Calculated properties

crystal & symmetry & case & experiment & method & remark & E_f [eV per atom] \\
\hline
3C-AlN & - & - & AlN (P63mc): formation enthalpy = -76.5 kcal/mol (298 K) & DFT (r2SCAN) & - & -1.59 \\
L21 Ru2FeSn & - & - & - & DFT (r2SCAN) & - & -0.11 \\
Ta3W2Ru5 & P4/mmm & - & - & WC & - & -0.10 \\
Cu2FeSnS4 & Fmm2, #42 & - & Cu2FeSnS4 (I-42m): formation enthalpy = -417.3 kJ/mol (298.15 K, calorimetry of reaction from binary sulfides) & WC & - & -0.35 \\
BiSbSe3 & - & two-dimensional structure & - & WC & doubtful: it includes the strain energy of another functional's geometry & -0.29 \\
1T-SnSSe & - & - & - & DFT (LDA) & doubtful: it includes the strain energy of another functional's geometry & -0.40 \\
TiCo6Ge6 & P6/mmm, #191 & - & - & MACE-MPA-0 (machine-learned potential) & - & -0.30 \\
Ga7N6As & R3m, #160 & - & - & DFT (LDA) & - & -0.57 \\
La3RuAl2O9 & P4/mmm & - & - & DFT (PBE) & doubtful: it includes the strain energy of another functional's geometry & -2.77 \\
LaGa3 & Pm-3m, #221 & - & - & PET-OMat-S (machine-learned potential) & - & -0.48 \\
PbZrO3 & I4/m, #87 & - & - & DFT (PBEsol) & - & -2.50 \\
CdAc4HgGe2 & R-3m & - & - & DFT (PBEsol) & - & -0.49 \\